Task: estimate the optB88-vdW result for a (110)-oriented tetragonal AgInTi₂ surface (space group P4mm, no. 99) (4.6 Å thick film) (remark: doubtful: it includes the strain energy of another functional's geometry).
Answer: surface energy per unit area 1.2 J/m^2

Task: estimate the DFT (PBE) result for a (010)-oriented orthorhombic FeMnP₂ surface (space group Pmn2₁, no. 31) (15.5 Å thick film) (remark: doubtful: it includes the strain energy of another functional's geometry).
Answer: surface energy per unit area 2.6 J/m^2

Task: estimate the DFT (PBEsol) result for a (111)-oriented cubic MgZr₃ surface (space group Pm3̄m, no. 221) (5.1 Å thick film).
Answer: average DOS within approximately ±0.2 eV of the Fermi level 1.545 states/eV per atom

Task: estimate the optB88-vdW result for orthorhombic B₄ScTa (space group Pmmm, no. 47).
Answer: average DOS within approximately ±0.4 eV of the Fermi level 0.115 states/eV per atom

Task: estimate the r2SCAN+D3(BJ) result for a sheet of Cu2SO4 (space group Fddd) (1 layer).
Answer: conduction band minimum below the vacuum level 3.0 eV

Q: What does DFT (LDA) give for an aluminum substitutional (Al_In) in tetragonal indium metal (space group I4/mmm, no. 139) (1 out of 27)?
A: The energy of substitution is 0.4 eV.

Q: What does DFT (PBEsol) give for hexagonal B₂Be₂TaV (space group P6̄m2, no. 187)?
A: The average DOS within approximately ±0.4 eV of the Fermi level is 0.163 states/eV per atom.

Task: estimate the DFT (PBEsol) result for the (010) surface of ZrTiO4 (space group P2/c) (11.0 Å film).
Answer: mean distance to the closest neighbouring atom 1.911 Å, extent of the slab's atomic coordinates along the surface normal 9.724 Å and shortest interatomic distance 1.837 Å

Task: estimate the SevenNet-l3i5 (machine-learned potential) result for a (100)-oriented orthorhombic nickel monogermanide surface (10.6 Å thick film).
Answer: surface energy per unit area 1.3 J/m^2

Q: What does GFN1-xTB (tight binding) give for boron substituting for silicon (B_Si) (next to 1 C) in trigonal CSi₃ (space group P3m1, no. 156) (1 out of 27)?
A: The average DOS within approximately ±0.4 eV of the Fermi level is 0.115 states/eV per atom.

Task: estimate the SevenNet-l3i5 (machine-learned potential) result for a (100)-oriented orthorhombic AuRbS surface (space group Cmcm, no. 63) (13.2 Å thick film).
Answer: surface energy per unit area 0.1 J/m^2

Q: What does DFT (PBE) give for tetragonal Co₃FeNi₃Pt (space group P4̄m2, no. 115)?
A: The average DOS within approximately ±0.4 eV of the Fermi level is 1.118 states/eV per atom, the spin polarization near the Fermi level is -50.44 % and the maximum atom-resolved spin moment is 2.639 Bohr magnetons.

Task: estimate the EAM (force field) result for tetragonal FeNi₃ (space group I4/mmm, no. 139).
Answer: atomic volume 10 Å3/atom
Measurements on FeNi3 (Pm-3m) find a volume of 11.14 Å³/atom (diffraction).

Q: What does DFT (LDA) give for a neutral missing chlorine atom (v_Cl) (site 4 of 4) in trigonal triniobium octachloride (space group P3̄m1, no. 164) (supercell size: 44 atoms, chemical potential limit: Cl-rich) (remark: doubtful: it includes the strain energy of another functional's geometry)?
A: The formation energy E_f is 4.3 eV.

Q: What does LDA+SOC give for a (001) film of MoGe2 (about 8 Å thick, with Al for the outermost Ge)?
A: The average DOS within approximately ±0.2 eV of the Fermi level is 0.853 states/eV per atom.

Task: estimate the DFT (PBEsol) result for GdFeO3-type barium zirconium trisulfide.
Answer: computed E_gap 0.9 eV
Experiment gives it a band gap of 1.94 eV (powder).